{"compound": "BaBiO2(NO3)", "space_group": "Cm", "method": "HSE06", "ε∞": 3.24, "refractive index": 1.80, "double refraction": 0.103, "normal-incidence reflectance below the band gap": 0.082, "high-frequency polarizability α∞ [Å³ per formula unit]": 13.6}
{"compound": "NiPd2Te2", "space_group": "Ibam", "method": "r2SCAN", "Ni–Te nearest-neighbor distance [Å]": 2.52, "Pd–Te nearest-neighbor distance [Å]": 2.65}
{"compound": "bismuth iridium sulfide BiIrS", "space_group": "P2_13", "method": "r2SCAN", "remark": "signs depend on the cell's orientation", "second harmonic generation (SHG) coefficient d14 [pm/V]": -99.0}
{"compound": "yttrium copper telluride YCuTe2", "space_group": "P3m1", "system": "at 300 K", "method": "r²SCAN+rVV10", "phononic part of the thermal conductivity for heat flow along the crystallographic a axis [W m⁻¹ K⁻¹]": 4.6, "lattice thermal conductivity along [010] [W m⁻¹ K⁻¹]": 4.6, "lattice thermal conductivity along [001] [W m⁻¹ K⁻¹]": 3.4}
{"compound": "magnesium boronitride", "space_group": "P4/mmm", "system": "at 600 K", "method": "r2SCAN", "wavenumber below which modes carry 50% of the heat in a polycrystal with 100 nm grains [cm-1]": 188, "wavenumber below which modes carry 90% of the heat in a polycrystal with 100 nm grains [cm-1]": 370}
{"compound": "LuIrSi", "space_group": "Pnma", "system": "electrons", "method": "r²SCAN + spin-orbit coupling", "remark": "The undoped crystal's own electrons and holes change the coefficient by 10 μV/K or more up to 10²¹ per cm³ at 300 K, up to 10²¹ at 600 K and up to 10²¹ at 900 K, and the second set's often at heavier doping and lower temperature too. Those values hang on the overlap, and on giving electrons and holes the same relaxation time. HSE06 gives these bands no gap", "Seebeck coefficient (1e+18 cm⁻³ doping, 600 K) [uV/K]": -10, "Seebeck coefficient (1e+19 cm⁻³ doping, 600 K) [uV/K]": -10, "Seebeck coefficient (1e+20 cm⁻³ doping, 600 K) [uV/K]": -10, "Seebeck coefficient (1e+21 cm⁻³ doping, 600 K) [uV/K]": -10}
{"compound": "tellurium(IV) oxide", "space_group": "C2/c", "system": "p-type carriers", "method": "HSE06 + spin-orbit coupling", "Seebeck coefficient (1e+18 cm⁻³ doping, 300 K) [uV/K]": 517, "Seebeck coefficient (1e+19 cm⁻³ doping, 300 K) [uV/K]": 321, "Seebeck coefficient (1e+20 cm⁻³ doping, 300 K) [uV/K]": 143, "Seebeck coefficient (1e+21 cm⁻³ doping, 300 K) [uV/K]": 41}
{"compound": "MoSe2Te4W2", "space_group": "P3m1", "method": "r²SCAN and r²SCAN+rVV10", "ε∞": 13.4, "ionic dielectric constant ε_ion": 0.65, "refractive index": 3.66, "double refraction": 1.552, "normal-incidence reflectance below the band gap": 0.326, "high-frequency polarizability α∞ [Å³ per formula unit]": 42.6}
{"compound": "YNbRh2Sb2", "space_group": "Pmn21", "method": "r2SCAN", "remark": "signs depend on the cell's orientation", "piezoelectric stress coefficient e15 [C m⁻²]": 0.23, "piezoelectric stress coefficient e24 [C m⁻²]": -0.02, "piezoelectric stress coefficient e31 [C m⁻²]": 0.35, "piezoelectric stress coefficient e32 [C m⁻²]": -0.04, "piezoelectric stress coefficient e33 [C m⁻²]": 0.20}
{"compound": "CuPPtS2", "space_group": "Cmc2_1", "method": "r²SCAN + spin-orbit coupling", "remark": "The undoped crystal's own electrons and holes change the coefficient by 10 μV/K or more up to 10¹⁹ per cm³ at 300 K, up to 10¹⁹ at 600 K and up to 10²⁰ at 900 K, and the second set's often at heavier doping and lower temperature too. Those values, of which some even have their sign reversed, hang on the gap, and on giving electrons and holes the same relaxation time. r2SCAN usually makes a gap too narrow. HSE06 gives these bands a gap of 0.71 eV", "intrinsic carrier conc. (T = 300 K) [per cm³]": 1.2e+18, "intrinsic carrier conc. (T = 600 K) [per cm³]": 1.5e+19, "intrinsic carrier conc. (T = 900 K) [per cm³]": 5.5e+19}
{"compound": "Dy3CuSiS7", "space_group": "P63", "method": "r2SCAN", "effective LO phonon energy ħω_LO [meV]": 31}
{"compound": "cesium sodium gallium fluoride Cs2NaGaF6", "space_group": "R-3m", "system": "p-type carriers", "method": "r²SCAN + spin-orbit coupling", "remark": "The holes are so heavy that they may hop rather than move in bands, which the calculation assumes", "(S²σ/τ)_max at room temperature [×10¹⁰ W/(m K² s)]": 3.1, "(S²σ/τ)_max at T = 600 K [×10¹⁰ W/(m K² s)]": 3.8, "(S²σ/τ)_max at T = 900 K [×10¹⁰ W/(m K² s)]": 3.9}
{"compound": "indium(II) sulfide", "space_group": "P6_3/mmc", "system": "at 600 K", "method": "r²SCAN+rVV10", "median mean free path of heat-carrying phonons [nm]": 28, "v_median of heat-carrying phonons [km/s]": 1.9, "median τph (heat carriers) [ps]": 15}
{"compound": "potassium pyrosulphate", "space_group": "C2/c", "method": "r2SCAN", "E_f [eV per atom]": -1.81, "expt.": "formation enthalpy = -1984.5 kJ/mol (monoclinic, 298 K)"}
{"compound": "rubidium potassium bromide RbK2Br3", "space_group": "P-3m1", "method": "r²SCAN+rVV10", "per-axis rms displacement of Rb atoms from equilibrium at 0 K [Å]": 0.056, "per-axis rms displacement of K atoms from equilibrium at 0 K [Å]": 0.067, "per-axis rms displacement of Br atoms from equilibrium at 0 K [Å]": 0.057}
{"compound": "Ag2Cr2TiS6", "space_group": "P-31m", "method": "r2SCAN", "per-axis rms displacement of Ag atoms from equilibrium at 298 K [Å]": 0.204, "per-axis rms displacement of Cr atoms from equilibrium at 298 K [Å]": 0.089, "per-axis rms displacement of Ti atoms from equilibrium at 298 K [Å]": 0.145, "per-axis rms displacement of S atoms from equilibrium at 298 K [Å]": 0.099}
{"compound": "BeCdP4Si2", "space_group": "I-4", "system": "at 300 K", "method": "r2SCAN", "frequency ω at which the normalized cumulative κL reaches 50% [cm-1]": 54, "frequency ω at which the normalized cumulative κL reaches 90% [cm-1]": 187}
{"compound": "TaO2", "space_group": "I41/a", "system": "at 300 K", "method": "r2SCAN", "median mean free path of heat-carrying phonons [nm]": 43, "v_median of heat-carrying phonons [km/s]": 2.7, "median τph (heat carriers) [ps]": 14}
{"compound": "pyroxene CaCoGe2O6", "method": "r²SCAN+U and HSE06", "highest polar LO phonon frequency [cm-1]": 872}
{"compound": "GeIn2Se4", "space_group": "C2/m", "method": "HSE06 + spin-orbit coupling", "undoped Seebeck coefficient at room temperature in the density-of-states scattering model [uV/K]": -503, "undoped Seebeck coefficient at 600 K in the density-of-states scattering model [uV/K]": -197, "undoped Seebeck coefficient at 900 K in the density-of-states scattering model [uV/K]": -137}
{"compound": "Be2SnSiAs4", "space_group": "I-4", "method": "r2SCAN", "remark": "signs depend on the cell's orientation", "d14 [pC/N]": -1.7, "d15 [pC/N]": -0.3, "d31 [pC/N]": -0.4, "d36 [pC/N]": -1.5}
{"compound": "Zn5SeS4", "space_group": "I-4m2", "method": "r2SCAN", "total (electronic + ionic) dielectric constant": 8.7}
{"compound": "CrF8H2Na2", "space_group": "C2/m", "method": "r²SCAN+U", "E_above_hull [meV/atom]": 0.0, "crystal density [g/cc]": 2.97}
{"compound": "calcium vanadium nitride Ca3VN3", "space_group": "Cmcm", "method": "r2SCAN", "vibrational free energy at 50 K [meV/atom]": 60, "vibrational free energy at 100 K [meV/atom]": 58, "vibrational free energy at 200 K [meV/atom]": 49, "vibrational free energy at 298 K [meV/atom]": 32, "vibrational free energy at 600 K [meV/atom]": -60, "vibrational free energy at 1000 K [meV/atom]": -237}
{"compound": "1T-NbTe2", "space_group": "P-3m1", "method": "r²SCAN+rVV10", "volume [Å3/atom]": 27.2, "expt.": "NbTe2 (C2/m): volume = 26.20 Å³/atom (diffraction)"}
{"compound": "δ-AuSn", "space_group": "P6_3/mmc", "method": "r2SCAN", "plasma energy ħω_p [eV]": 7.4, "Fermi velocity vF (rms) [×10⁶ m/s]": 1.23, "total DOS at the Fermi level (both spins) [per eV per atom]": 0.32, "λe-ph": 0.55, "transport electron-phonon coupling constant": 0.57, "phonon energy at 50% of the integrated transport EPC strength λtr [meV]": 5.6}
{"compound": "RhSiTe3", "space_group": "R-3", "method": "r²SCAN+rVV10", "remark": "without LO-TO splitting", "highest-frequency Γ mode without LO–TO splitting [cm-1]": 503}
{"compound": "Pt-Hg compound PtHg4", "space_group": "Im-3m", "method": "HSE06 + spin-orbit coupling", "undoped conductivity σ divided by scattering time τ at room temperature [×10¹⁸ per Ω m s]": 160, "undoped conductivity σ divided by scattering time τ at 600 K [×10¹⁸ per Ω m s]": 160, "undoped conductivity σ divided by scattering time τ at 900 K [×10¹⁸ per Ω m s]": 160}
{"compound": "lithium tantalum oxide LiTaO2", "space_group": "P6_3/mmc", "method": "r2SCAN", "largest phonon frequency in the Brillouin zone [cm-1]": 720, "highest LO phonon frequency at Γ [cm-1]": 720, "average phonon frequency [cm-1]": 377, "Debye temperature θD from the average phonon frequency [K]": 723, "largest phonon DOS gap [cm-1]": 0, "ZPVE [meV/atom]": 70.1}
{"compound": "barium strontium titanium oxide BaSr7Ti8O24", "space_group": "Pm-3m", "method": "HSE06", "ε∞": 5.12, "refractive index": 2.26, "double refraction": 0.000, "normal-incidence reflectance below the band gap": 0.150, "high-frequency polarizability α∞ [Å³ per formula unit]": 66.5}
{"compound": "cubic calcium metatantalate", "system": "negative charge carriers (e⁻)", "method": "r²SCAN + spin-orbit coupling", "(S²σ/τ)_max at room temperature [×10¹⁰ W/(m K² s)]": 11, "(S²σ/τ)_max at T = 600 K [×10¹⁰ W/(m K² s)]": 37, "(S²σ/τ)_max at T = 900 K [×10¹⁰ W/(m K² s)]": 70}
{"compound": "O3S4Sr3V2", "space_group": "P6_3", "system": "at 600 K", "method": "r2SCAN", "wavenumber below which modes carry 50% of the heat in a polycrystal with 100 nm grains [cm-1]": 44, "wavenumber below which modes carry 90% of the heat in a polycrystal with 100 nm grains [cm-1]": 219}